At the DFT (PBEsol) level, L11 CoPt (R-3m) shows an a-axis lattice constant of 2.668 Å and a unit-cell edge length c of 12.71 Å.
At the PET-OMAD-S+D3(BJ) (machine-learned potential) level, a sheet of ZrAsBr (P3m1) (1 layer) shows an energy of cleavage of 0.61 J/m2.
At the DFT-LDA level, the (11-20) surface of Zn2SSe (P3m1) (9.6 Å film) shows a mean distance to the closest neighbouring atom of 2.293 Å, a separation of the film's two opposite outermost atomic planes of 8.252 Å and a shortest interatomic distance of 2.207 Å.
According to DFT (PBE), a (0001) slab of Pt₂Rh (~14 Å thick ({111} of the parent cubic lattice), outermost Pt replaced by Ni) has a mean distance to the closest neighbouring atom of 2.613 Å, a distance between the outermost atomic planes of 10.80 Å and a nearest-neighbour distance from a substitution site to the rest of the slab of 2.532 Å.
At the DFT (PBE) level, the (11-20) surface of hexagonal WC (P-6m2) (8.8 Å film) shows a workfunction of 4.67 eV. As measured, WC (P-6m2) has a work function of 4.3 eV.
According to HSE03, a sheet of TiPS3 (R-3) (1 layer) has a computed electronic band gap of 0.00 eV.
According to HSE06@PBE, the (11-20) surface of InAlPSb (R3m) (10.8 Å film) has a valence band maximum below the vacuum level of 5.33 eV.
According to rev-vdW-DF2, a sheet of SnPtS4 has an E_vac − E_CBM of 5.07 eV.
At the DFT (r2SCAN) level, the (100) SrCu₂O₃ surface (Pmmn, No. 59) (t_film = 6.0 Å) (remark: doubtful) shows a DOS within ~0.2 eV of E_F of 0.583 states/eV per atom.
At the DFT (PBE) level, the (110) Mo₂Cr surface (I4/mmm, No. 139) (t_film = 10.9 Å) (remark: doubtful) shows a computed electronic band gap of 0.00 eV.
At the DFT (PBEsol) level, BiSbAsPO₈ (Pm, No. 6) shows an electron effective mass m* of 0.88 m0.
At the PBE+D3(BJ) level, Ge substituting for Ga (next to 4 N) in Ga2AlN2P (P3m1) (25% Ge) shows a DOS within ~0.4 eV of E_F of 0.121 states/eV per atom.
At the DFT (PBEsol) level, HfPdSi (Pnma, No. 62) (remark: doubtful: it includes the strain energy of another functional's geometry) shows a ΔH_f of -1.02 eV/atom.
At the DFT (r2SCAN) level, the (100) HfCoNiSi₂ surface (I4̄m2, No. 119) (t_film = 7.4 Å) (remark: doubtful: the cells may differ in a second way, such as a distortion that only some of them made, so their differences needn't come from the stated change) shows a surface formation energy of 2.51 J/m2.
At the PET-OMat-S (machine-learned potential) level, W₂MoPtTe₈ (Pm, No. 6) (remark: doubtful: it includes the strain energy of another functional's geometry) shows a ΔH_f of -0.12 eV/atom.
According to PBE0, WMoSe₄ (P6̄m2, No. 187) has a computed largest eigenvalue gap in the neighborhood of the Fermi level of 1.988 eV and a computed HOMO-LUMO gap of 1.988 eV. Experiment gives Mo0.5W0.5Se2 (monolayer, P63/mmc) an optical gap of 1.65 eV (monolayer, 12 K, photoluminescence).
At the r²SCAN0 level, Mg4H2O5 (P-3m1) shows a computed largest eigenvalue gap in the neighborhood of the Fermi level of 7.454 eV and a computed HOMO-LUMO gap of 7.454 eV.
At the DFT (PBE) level, a neutral Li antisite on the Ga site (Li_{Ga}) in α-LiGaO₂ (28-atom simulation cell, with respect to the elemental phases) (remark: doubtful: it includes the strain energy of another functional's geometry) shows a defect formation energy of 3.74 eV.
At the DFT (PBE) level, Al₅P₃As₂ (R3m, No. 160) (remark: without LO-TO splitting) shows a highest-frequency Γ mode without LO–TO splitting of 452 cm⁻¹.
According to PW91, the (112̄0) TaVC surface (P3m1, No. 156) (t_film = 7.6 Å) has a workfunction of 3.61 eV.
According to DFT (PBEsol), CsCl-type NiMn has a mean atomic volume of 11.8 Å³/atom. Experimentally, it has a volume of 13.23 Å³/atom (diffraction).
According to PET-MAD-S 1.6 (machine-learned potential), W₂MoSi₅Ge (P1, No. 1) has a mean atomic volume of 13.5 Å³/atom.
According to DFT (PBEsol), the (112̄0) CuZnSe₂ surface (R3m, No. 160) (t_film = 7.8 Å) has a workfunction of 5.57 eV.
At the r²SCAN+D3(BJ)-ATM level, ZrTiS₄ (P3̄m1, No. 164) shows a computed largest eigenvalue gap in the neighborhood of the Fermi level of 0.577 eV and a computed HOMO-LUMO gap of 0.577 eV.